## InGa2Al3P6 (R3)
r2SCAN results
transverse sound velocity vt of the polycrystalline aggregate: 3.809 km/s
elastic Debye temperature θD: 455.5 K

## FeAlGe (P42/mmc, tetragonal)
r2SCAN results
transverse sound velocity vt of the polycrystalline aggregate: 3.849 km/s
elastic Debye temperature θD: 522.9 K

## Ti3NbSi2 (Cmmm, orthorhombic)
PET-OMat-S (machine-learned potential) results
transverse sound velocity vt of the polycrystalline aggregate: 4.216 km/s
elastic Debye temperature θD: 554.4 K

## In2Sc3GaN6 (Pm, monoclinic)
PBEsol results
transverse sound velocity vt of the polycrystalline aggregate: 4.237 km/s
elastic Debye temperature θD: 622.6 K

## Mn2Co4SiGe (P4/mmm, tetragonal)
PBEsol results
transverse sound velocity vt of the polycrystalline aggregate: 3.615 km/s
elastic Debye temperature θD: 540.2 K

## BaCuTeO6 (P-31c, trigonal)
MACE-MPA-0 (machine-learned potential) results
transverse sound velocity vt of the polycrystalline aggregate: 2.476 km/s
elastic Debye temperature θD: 332.4 K

## Zr4WMn5 (P4/mmm, tetragonal)
PBEsol results
transverse sound velocity vt of the polycrystalline aggregate: 2.651 km/s
elastic Debye temperature θD: 359.6 K

## Na2SiSe3 (Cmc21)
PBEsol results
transverse sound velocity vt of the polycrystalline aggregate: 1.635 km/s
elastic Debye temperature θD: 181.3 K

## Fe6AlGe2 (P-62m, hexagonal)
PBEsol results
transverse sound velocity vt of the polycrystalline aggregate: 2.318 km/s
elastic Debye temperature θD: 342.4 K

## FrAg2CuSe2 (C2/m, monoclinic)
PBEsol results
transverse sound velocity vt of the polycrystalline aggregate: 1.172 km/s
elastic Debye temperature θD: 122.3 K

## Gd2Zn2In (P4/mbm)
r2SCAN results
transverse sound velocity vt of the polycrystalline aggregate: 2.151 km/s
elastic Debye temperature θD: 250.2 K

## CuAgPO3 (Pc, monoclinic)
r2SCAN results
transverse sound velocity vt of the polycrystalline aggregate: 1.930 km/s
elastic Debye temperature θD: 260.2 K

## HfSe2 (Pa-3)
r2SCAN+D3(BJ) results
transverse sound velocity vt of the polycrystalline aggregate: 2.238 km/s
elastic Debye temperature θD: 261.2 K

## Mo2Ag2NiAl3 (P4mm, tetragonal)
r2SCAN results
transverse sound velocity vt of the polycrystalline aggregate: 2.953 km/s
elastic Debye temperature θD: 398.5 K

## InGa5N3As3 (Pmm2, orthorhombic)
r2SCAN results
transverse sound velocity vt of the polycrystalline aggregate: 3.164 km/s
elastic Debye temperature θD: 405.8 K

## Zr2ZnAl (Pmmm, orthorhombic)
PBEsol results
transverse sound velocity vt of the polycrystalline aggregate: 2.672 km/s
elastic Debye temperature θD: 338.4 K

## Nb2CrFe3 (P63/mmc, hexagonal)
PBEsol results
transverse sound velocity vt of the polycrystalline aggregate: 3.352 km/s
elastic Debye temperature θD: 479.9 K

## CsAgAu2Se2 (C2/c)
SevenNet-l3i5 (machine-learned potential) results
transverse sound velocity vt of the polycrystalline aggregate: 0.695 km/s
elastic Debye temperature θD: 70.61 K

## Sr4PdCuZn2 (P-6, hexagonal)
PET-OMat-S (machine-learned potential) results
transverse sound velocity vt of the polycrystalline aggregate: 1.992 km/s
elastic Debye temperature θD: 202.8 K

## TiCoNi2Ge2 (P4mm, tetragonal), using the TiPdNi2Ge2 cell parameters
PBEsol results
transverse sound velocity vt of the polycrystalline aggregate: 2.365 km/s
elastic Debye temperature θD: 331.7 K

## BaZn2Si (Cmcm, orthorhombic)
r2SCAN results
transverse sound velocity vt of the polycrystalline aggregate: 2.400 km/s
elastic Debye temperature θD: 279.1 K

## TaWCo9Cu (R3m, rhombohedral)
r2SCAN results
transverse sound velocity vt of the polycrystalline aggregate: 2.867 km/s
elastic Debye temperature θD: 423.5 K

## rutile SnO2
SG4 results
transverse sound velocity vt of the polycrystalline aggregate: 3.577 km/s
elastic Debye temperature θD: 516.6 K
lab value: transverse speed of sound 3.81 km/s, Debye temperature 554.8 K (rutile, 298 K, from elastic constants, Hill average of measured single-crystal constants)

## PtSbSe (Pmn21, orthorhombic)
LDA results
transverse sound velocity vt of the polycrystalline aggregate: 1.833 km/s
elastic Debye temperature θD: 219.7 K

## WMoRuCo5 (C2, monoclinic)
PET-OMat-S (machine-learned potential) results
transverse sound velocity vt of the polycrystalline aggregate: 3.307 km/s
elastic Debye temperature θD: 478.8 K

## Cs3KAg2As2 (Pm, monoclinic)
PBEsol results
transverse sound velocity vt of the polycrystalline aggregate: 1.253 km/s
elastic Debye temperature θD: 129.3 K

## MnNi7 (R-3m, rhombohedral), using the MnPd7 cell parameters
PBEsol results
transverse sound velocity vt of the polycrystalline aggregate: 2.245 km/s
elastic Debye temperature θD: 297.8 K

## Ni3Pt4Cu (P4/mmm, tetragonal)
r2SCAN results
transverse sound velocity vt of the polycrystalline aggregate: 2.389 km/s
elastic Debye temperature θD: 336.9 K

## Sc3Sb2Te (C2/c, monoclinic)
MACE-MPA-0 (machine-learned potential) results
transverse sound velocity vt of the polycrystalline aggregate: 2.708 km/s
elastic Debye temperature θD: 303.0 K

## Ta2MnPt9 (P4/mmm, tetragonal), using the Zr2MnPt9 cell parameters
PBEsol results
transverse sound velocity vt of the polycrystalline aggregate: 2.387 km/s
elastic Debye temperature θD: 318.3 K

## SiSn (I-4, tetragonal)
PBEsol results
transverse sound velocity vt of the polycrystalline aggregate: 2.885 km/s
elastic Debye temperature θD: 319.6 K

## AuCu3-type UAl3
PBEsol results
transverse sound velocity vt of the polycrystalline aggregate: 3.158 km/s
elastic Debye temperature θD: 390.0 K
lab value: Debye temperature 378 K (calorimetric, compacted powder, from low-temperature T^3 term, adiabatic calorimetry)